* CaAlN (P4/nmm): r²SCAN G 61 GPa, E 149 GPa
* HfPd<sub>2</sub>Ag<sub>3</sub> (P4/mmm): GGA-PBEsol density 12.10 g cm⁻³, energy relative to competing phases 60 meV atom⁻¹, density of states at the Fermi energy 0.35 per eV per atom
* VSi<sub>2</sub> (F222): r²SCAN G 148 GPa, E 353 GPa; vs measured: VSi2 (P6222): shear modulus = 147.9 GPa (single crystal, Hill average of measured single-crystal elastic constants), Young's modulus = 331 GPa
* Cr<sub>4</sub>Ti<sub>5</sub>GeO<sub>18</sub> (P-1): HSEsol heat of formation -2.8 eV/atom
* Ir<sub>2</sub>Al<sub>3</sub> (001) (Immm): r²SCAN surface energy per unit area 1.8 J m-2
* ZnH2 (Cmce): rev-vdW-DF2 magnetization M 0.0 Bohr magnetons per atom
* Ga<sub>3</sub>Rh<sub>5</sub>O<sub>12</sub> (R3), temperature: 300: Boltzmann equation in r2SCAN orientationally averaged κ<sub>lat</sub> at 300 K from r2SCAN 24.0 W/(m·K), lowest principal lattice thermal conductivity at 300 K from the phonon Boltzmann equation with r2SCAN force constants 23.89 W/(m·K), r2SCAN Boltzmann-transport lattice thermal conductivity anisotropy (highest/lowest direction) at 300 K 1.02, r2SCAN Boltzmann-equation mean phonon linewidth relative to frequency at 300 K 0.85 %, fractional contribution of intermode tunnelling to κ<sub>ph</sub> at T = 300 K from the phonon Boltzmann equation in r2SCAN 1.50 %
* MgSi<sub>2</sub>O<sub>5</sub> (P-1): HSE calculated smallest valence-to-conduction band separation at the same k-point 6.90 eV
* KFe<sub>2</sub>As<sub>2</sub> (I4/mmm): r²SCAN density 4.62 g cm⁻³, cohesive energy E<sub>c</sub> 3.58 eV/atom
* PdCu<sub>6</sub>Zn (Fm-3m): r²SCAN heat of formation -0.1 eV/atom
* K<sub>8</sub>Sr<sub>4</sub>Hg<sub>4</sub>BiSb<sub>3</sub>As<sub>4</sub> (Pm): HSE06 with spin-orbit coupling spin splitting at the bottom of the conduction band with the HSE06 hybrid functional 46 meV, HSE06 band gap including spin-orbit coupling 0.19 eV, HSE06 spin-splitting energy ΔE at the VBM 32 meV, linear spin-splitting coefficient at the conduction band minimum (HSE06) 1.90 eV Å
* TiVO<sub>3</sub> (R3c): r2SCAN+U with independent particles and r2SCAN+U's gap, at long wavelengths zero-frequency birefringence at the independent-particle level 0.100, n(0) (IPA) 3.28
* LuBO<sub>3</sub> (Imma): PBE0 magnetization M 0.0 Bohr magnetons per atom
* PKU-5 (Al4B6O15): HSE calculated band-gap energy 7.8 eV
* Tb<sub>2</sub>MnO<sub>4</sub>(PO<sub>4</sub>) (I-4m2), temperature: 300: r2SCAN+rVV10 relative weight of four-phonon processes in the scattering of heat-conducting phonons at 300 K (r2SCAN Boltzmann transport) 6.2 %, mean free path above which phonons carry half of the heat at 300 K (Boltzmann transport, r²SCAN) 61.1 nm
* WP (P4<sub>2</sub>mc): r²SCAN magnetization M 0.0 Bohr magnetons per atom
* Th<sub>4</sub>CHS (Imma): r²SCAN reflectance at a wavelength of 58.4 nm from time-dependent density functional theory 6.5 %, reflectance at a wavelength of 30.4 nm from time-dependent density functional theory 1.21 %, absorption length at 58.4 nm (TDDFT) 9.9 nm, absorption length at 30.4 nm (TDDFT) 25.2 nm
* BaZn2N2 (I41/amd), temperature: 600, bands: hse06, carriers: holes, doping: 19: strained cells' levels (r2SCAN, without spin-orbit coupling) deformation potential constant for holes 1.8 eV
* InGa<sub>7</sub>Se<sub>11</sub> (P1), temperature: 300: HSE lattice thermal conductivity (LTC) along the highest-LTC direction, HSE06-BTE, 300 K 1.01 W/(m·K), κ<sub>L</sub>,avg (300 K, isotopically pure, BTE, HSE06) 0.92 W/(m·K), relative contribution of four-phonon processes to the scattering of heat-carrying modes at 300 K, from the Boltzmann transport equation with HSE06 18.0 %, phonon mean free path at 50% cumulative lattice thermal conductivity at 300 K (BTE, HSE06) 54.5 nm, lattice thermal conductivity κ<sub>a</sub> at 300 K (Boltzmann transport, HSE06 hybrid functional) 0.95 W/(m·K), κ<sub>L</sub> along b at 300 K (BTE, HSE06) 0.86 W/(m·K)
* BaSrSn (112) (Pnma): r²SCAN surface energy per unit area 0.6 J m-2
* Zn<sub>2</sub>GeON<sub>2</sub> (I-4m2): r²SCAN G 78 GPa, E 204 GPa
* KTiTaO<sub>5</sub> (Pnma): r²SCAN density 5.13 g cm⁻³, energy relative to competing phases 20 meV atom⁻¹, cohesive energy E<sub>c</sub> 6.52 eV/atom
* Ag<sub>3</sub>SbS<sub>4</sub> (Pmn2<sub>1</sub>): r²SCAN heat of formation -0.2 eV/atom
* CsI<sub>2</sub>Cl<sub>5</sub> (P-1): r2SCAN+rVV10 density 3.55 g cm⁻³, energy relative to competing phases 24 meV atom⁻¹, cohesive energy E<sub>c</sub> 2.15 eV/atom